Computed values

Calculations on O6 Sn1 Sr2 Ti1 [P4/mbm] with rigid-ion Morse (force field) yield a volume per atom of 13 Å^3/atom. Calculations on Mg1 O1 with DFT (PBEsol) yield a volume per atom of 9 Å^3/atom. Experimentally, it has a volume of 9.34 Å³/atom (diffraction).